DFT results

ThGa2 in P6/mmm, hexagonal by r2SCAN -> cell length a 4.236 Å, lattice constant c 4.286 Å; vs experiment: a = 4.249, c = 4.253 Å (diffraction)
PtSeTe in Cm, monoclinic, (010)-oriented surface, 3.9 Å film by rev-vdW-DF2 -> density of electronic states g(E) within roughly 0.2 eV on either side of the Fermi level 0.358 states/eV per atom
InGa2P2As in Imm2, orthorhombic by PBE+D4 -> conduction-band effective mass 0.04 m_e
AuSn2 in Fm-3m, cubic by WC -> computed energy band gap 0.00 eV; vs experiment: AuSn2 (Pbca): band gap 0 eV (a metal, no gap)